DFT results

crystal & space group & system & method & remark & result & measured \\
\hline
NaYBi6 & P4/mmm & - & GGA-PBEsol & - & volume 29.0 Å³ per atom & - \\
delafossite LuAgO$_{2}$ & R$\bar{3}$m, No. 166 & uniaxial strain ε = +1% along [11$\bar{2}$0] & GGA-PBEsol & - & theoretical band gap 2.14 eV & - \\
PbCdI₄ & P3m1 & +2.4% biaxial strain in the (0001) plane & DFT-LDA & - & lowest optical phonon at the zone centre (negative if imaginary) 16.95 cm⁻¹ & - \\
rutile MgF2 & P42/mnm & - & PBE+D3 & - & lowest optical phonon at the zone centre (negative if imaginary) 79.94 cm⁻¹ & - \\
ScGaN$_{2}$ & P$\bar{3}$m1, No. 164 & - & GGA-PBEsol & - & density 5.741 g/cm³; mean distance to the nearest neighbour 2.169 Å; lattice constant a 3.089 Å; lattice constant c 14.99 Å; mean distance from the Ga site to its 6 nearest neighbours 2.149 Å & - \\
SnSi3 & R-3m & - & DFT-LDA & - & density 3.711 g/cm³; mean distance to the nearest neighbour 2.418 Å; lattice constant a 8.028 Å; lattice constant c 9.762 Å; mean distance from the Sn site to its 4 nearest neighbours 2.564 Å & - \\
YB5C & P4mm & - & GGA-PBE & - & volume 9.5 Å³ per atom & - \\
YbO & Fm-3m & - & HSE & - & theoretical smallest direct gap 0.631 eV & YbO (Fm-3m): band gap 0.25 eV (film, optical absorption) \\
CaCdFe4O8 & R3m & on the lattice of CaZnFe4O8 & GGA-PBE & - & mean distance to the nearest neighbour 1.961 Å; mean distance from the Cd site to its 4 nearest neighbours 2.115 Å & - \\
MnP2FeO6 & R3 & -1.5% biaxial strain in the (0001) plane, other dimensions held & MACE-MPA-0 (machine-learned potential) & doubtful: it relaxed to a cell whose proportions differ from the given one's by over 8% & energy relative to the unstrained cell 1.797 meV/atom; mean in-plane stress, positive in tension -0.876 GPa & - \\
CsRbMg$_{2}$F$_{6}$ & P$\bar{6}$m2, No. 187 & - & DFT-LDA & - & electron effective mass 0.47 electron masses & - \\
Ga3Al2Sb3Bi2 & R3m & -1% biaxial strain in the (0001) plane & GGA-PBEsol & - & volume 29.5 Å³ per atom & - \\
CaCN$_{2}$ (calcium cyanamide) & R$\bar{3}$m, No. 166 & - & GGA-PBEsol & without LO-TO splitting & highest zone-center phonon 2074 cm⁻¹ & highest zone-centre phonon 2031 cm⁻¹ (powder, IR absorption) \\
GaAlP$_{2}$ & P$\bar{4}$m2, No. 115 & - & GGA-PBEsol & - & bulk modulus 86 GPa & - \\
BaSrTi$_{2}$O$_{6}$ (BST50) & Pmm2, No. 25 & biaxially strained by +1% in the (100) plane & rigid-ion Morse (force field) & doubtful & energy relative to the unstrained cell 1.662 meV/atom; mean in-plane stress, positive in tension 2.131 GPa & - \\
CdTe & P6422 & - & GGA-PBEsol & without LO-TO splitting & highest zone-center phonon 170 cm⁻¹ & CdTe (F-43m): highest zone-centre phonon 141 cm⁻¹ (Raman scattering) \\
WMoS$_{4}$ & - & freestanding sheet & DFT-LDA & - & theoretical smallest direct gap 1.888 eV & - \\
NbV$_{2}$In & Ama2, No. 40 & biaxially strained by +1.5% in the (001) plane & revTPSS & - & density of states within about 0.2 eV of the Fermi level 1.389 states/eV per atom & - \\
Zr2Sn3O10 & Cmmm & - & GGA-PBE & - & formation energy -2.30 eV per atom & - \\
Au (gold) & - & pressure: 8 GPa & PET-OMAD-S (machine-learned potential) & - & volume 16.2 Å³ per atom & Au (Fm-3m) at ambient pressure: volume 16.96 Å³/atom (diffraction) \\
Y2TaNbO8 & Pnc2 & - & HSE06@PBE & - & theoretical band gap 5.01 eV & - \\
NaInTe$_{2}$ & I4/mcm, No. 140 & pressure: 1 GPa & GGA-PBEsol & - & hole mass (harmonic mean over directions) 0.438 m_e & - \\
rutile TiO2 & P42/mnm & +0.75% biaxial strain in the (001) plane & GFN1-xTB (tight binding) & - & theoretical smallest direct gap 1.511 eV & unstrained TiO2 (rutile, P42/mnm): smallest direct gap 3.2 eV \\
InGa$_{5}$Al$_{2}$N$_{8}$ & I$\bar{4}$m2, No. 119 & biaxially strained by -0.5% in the (001) plane & GLLB-SC & - & hole mass (harmonic mean over directions) 0.577 m_e & - \\